Task: estimate the DFT (PBE) result for a TiNbInC(11-20) slab (space group #187) (4.7 Å film).
Answer: surface energy per unit area 2.08 J/m2

Q: What does PET-OMat-S (machine-learned potential) give for Li2VAlO4 (space group #59) (remark: without LO-TO splitting)?
A: The top zone-centre optical mode is 732 cm^-1.

Q: What does optB88-vdW give for Sb substituting for Te in WZrS2Te2 (space group P-6m2) (1 in 8) (remark: doubtful)?
A: The average DOS within approximately ±0.4 eV of the Fermi level is 0.546 states/eV per atom.

Task: estimate the r2SCAN+rVV10 result for an Ag3Al(100) slab (space group #59) (9.2 Å film).
Answer: work function 4.71 eV

When SnSe (alpha phase monolayer, staggered black-phosphorus type, Pnma) is measured, the band gap is 2.12 eV (monolayer, film, 4.2 K, scanning tunneling spectroscopy).
Task: estimate the GLLB-SC result for an atomically thin sheet of alpha-SnSe (space group #62) (2 layers) (remark: doubtful).
Answer: calculated band gap 1.63 eV

Q: What does r2SCAN+D3(BJ)-ATM give for a neutral In monovacancy (site 3 of 3) in ordered In0.375Ga0.375Al0.25N (space group #8) (32-atom cell)?
A: The net spin magnetisation per cell is 3 Bohr magnetons and the maximum site-projected spin moment is 0.613 Bohr magnetons.

Task: estimate the DFT (PBE) result for a Ti2CN(110) slab (space group #123) (8.5 Å film).
Answer: work function 3.46 eV

Task: estimate the DFT (r2SCAN) result for a B1 RbF(001) slab (14.4 Å film).
Answer: E_vac − E_VBM 6.06 eV

Q: What does DFT (PBE) give for a neutral N monovacancy (site 1 of 3) in ordered Hf0.2Ti0.8N (space group #166) (40-atom cell, from the pure elements) (remark: doubtful: it includes the strain energy of another functional's geometry)?
A: The E_form is 3.04 eV.

Q: What does DFT (PBE) give for an atomically thin sheet of ScNbPS2 (space group #160) (2 layers) (remark: doubtful)?
A: The work function is 6.41 eV.

Q: What does DFT (PBE) give for Ba2HfTaO6 (space group P4/mmm)?
A: The E_f is -3.14 eV atom⁻¹.

Task: estimate the hybrid DFT (HSE06) result for an atomically thin sheet of ordered Sn0.5Ge0.5Sb2Se4.
Answer: E_vac − E_CBM 4.67 eV